DFT results

Experimentally, GaN (F-43m) has a band gap of 3.24 eV (zincblende, 300 K, direct). With HSE, we obtain for zinc-blende GaN (F-43m) a calculated band gap of 2.8 eV.
With GGA-PBEsol, we obtain for gallium vanadium carbide (GaVC2) (P3m1) ((0001) plane strained biaxially by +2%) a calculated band gap of 0.0 eV.
Calculations on BaSn2PAs (P4mm) with HSE yield a calculated band gap of 0.0 eV.
Calculations on HfSnS4 (P-3m1) (+1% uniaxial strain along [11-20]) with LDA (VWN) yield a calculated band gap of 0.7 eV.
Calculations on CoCu intermetallic (P4/mmm) with GGA-PBE yield a calculated band gap of 0.0 eV.
With GGA-PBE, we obtain for Ga4AsBi3 (Amm2) (with the lattice vectors of Ga4AsSb3) a calculated band gap of 0.0 eV.
When unstrained FeSi (ε, B20, P213) is measured, the band gap is 0.06 eV. Calculations on B20 FeSi ((111) plane strained biaxially by +2%) with PBE0 yield a calculated band gap of 2.3 eV.
Calculations on scandium indium gallium oxide (Sc2InGaO6) (P-3m1) with GGA-PBE yield a calculated band gap of 2.0 eV.
Calculations on lead hafnium tin oxide (Pb2HfSnO6) (Pmm2) with HSE03 yield a calculated band gap of 3.3 eV.
Calculations on lanthanum yttrium scandium oxide (La2YScO6) (Amm2) (at p = 15 GPa) with HSE yield a calculated band gap of 4.9 eV.
Experiment gives unstrained MnBi2Te4 (R-3m) a band gap of 0.17 eV (single crystal, 30 K, infrared interband onset). With LDA, we obtain for manganese bismuth telluride (MnBi2Te4) (R-3m) ((0001) plane strained biaxially by -1.5%) a calculated band gap of 0.4 eV.
Calculations on InGa3Al2P6 (P-4m2) (-2% biaxial strain in the (110) plane) with PBE0@PBE yield a calculated band gap of 2.5 eV.
With r2SCAN+D4, we obtain for SrAl4 intermetallic (I4/mmm) a calculated band gap of 0.0 eV.
Calculations on PbGeS2 (Pmc2_1) with rev-vdW-DF2 yield a calculated band gap of 1.1 eV.
With LAK, we obtain for scandium indium nitride (Sc2InN3) (Immm) a calculated band gap of 1.8 eV.
Calculations on yttrium lutetium oxide (YLuO3) (R32) with HSE yield a calculated band gap of 6.0 eV.
Calculations on K4Cl3Br (Pmmm) ((010) plane strained biaxially by -1.2%) with WC yield a calculated band gap of 4.7 eV.
With LDA, we obtain for AlB2N3 (Fmm2) a calculated band gap of 2.3 eV.
In experiments on SnO2 (P42/mnm), the band gap is 3.54 eV. Calculations on cubic SnO2 (Pa-3) with GGA-PBEsol yield a calculated band gap of 0.5 eV.
Calculations on LiNbSO (Pmm2) with HSE yield a calculated band gap of 0.0 eV.
With PBE0, we obtain for Ga4P3Sb (Amm2) a calculated band gap of 1.6 eV.
Measurements on GaTe (C2/m) find a band gap of 1.67 eV (optical absorption and photoluminescence). With r²SCAN, we obtain for GaTe (R3m) a calculated band gap of 0.5 eV.
Calculations on InGa3TeSe3 (P3m1) (+3% biaxial strain in the (0001) plane, other dimensions held) with r²SCAN yield a calculated band gap of 0.2 eV.
With r²SCAN, we obtain for Al4NPAs2 (P-42m) (at p = 2 GPa) a calculated band gap of 0.2 eV.
With HSE06@PBE, we obtain for Hf2SnSiO8 (P-1) ((010) plane strained biaxially by -0.5%) a calculated band gap of 4.9 eV.
Experimentally, unstrained WC (P-6m2) has a band gap of 0 eV (a metal, no gap). With SCAN, we obtain for hexagonal WC (P-6m2) (+1.2% shear strain between [1-100] and [11-20]) a calculated band gap of 0.0 eV.
With GGA-PBEsol, we obtain for PdNi3Si2 (P-3m1) (at 4.5 GPa) a calculated band gap of 0.0 eV.
With SCAN, we obtain for BaNiSTe (Pmm2) (at p = 4 GPa) a calculated band gap of 0.0 eV.
Calculations on scandium gallium nitride (Sc2GaN3) (I4/mmm) (-3.6% [001] uniaxial strain) with GGA-PBE yield a calculated band gap of 0.4 eV.
Calculations on barium strontium silicide (Ba3SrSi8) (R32) ((11-20) plane strained biaxially by +1.6%) with GGA-PBEsol yield a calculated band gap of 0.0 eV.
With HSE06@PBE, we obtain for NaNbS2 (P63/mmc) (-2.25% biaxial strain in the (0001) plane, other dimensions held) a calculated band gap of 1.1 eV.
With HSE06@PBE, we obtain for Zn3Sb2O8 (C2/c) a calculated band gap of 3.1 eV.